First-principles data

formula; space group; case; theory; remark; highest optical phonon frequency at Γ [1/cm]; experiment
GeSi6C; P3m1; +1% biaxial strain in the (0001) plane; GGA-PBEsol; without LO-TO splitting; 627; -
GaAsS₄; I4̄; under 1.5 GPa; GGA-PBEsol; without LO-TO splitting; 402; -
BaTaN2; R-3m; -; r2SCAN meta-GGA; without LO-TO splitting; 558; -
Pb₃MgS₂Se₂; R3̄m; -; r2SCAN meta-GGA; without LO-TO splitting; 250; -
ScAgSe₂ (scandium silver selenide); P4̄2₁m; -; r2SCAN meta-GGA; without LO-TO splitting; 230; -
TaW2Mo5; I4/mmm; -; PET-OMat-S (machine-learned potential); without LO-TO splitting; 258; -
rock salt gallium(II) telluride; Fm3̄m; under biaxial strain of +0.75% in the (001) plane; r2SCAN meta-GGA; without LO-TO splitting; 84; unstrained GaTe (monoclinic layered, C2/m): highest zone-centre phonon = 280 cm⁻¹ (300 K, Raman spectroscopy)
Mn2AlB2 MAB phase; Cmmm; -; MACE-MPA-0 (machine-learned potential); without LO-TO splitting; 796; -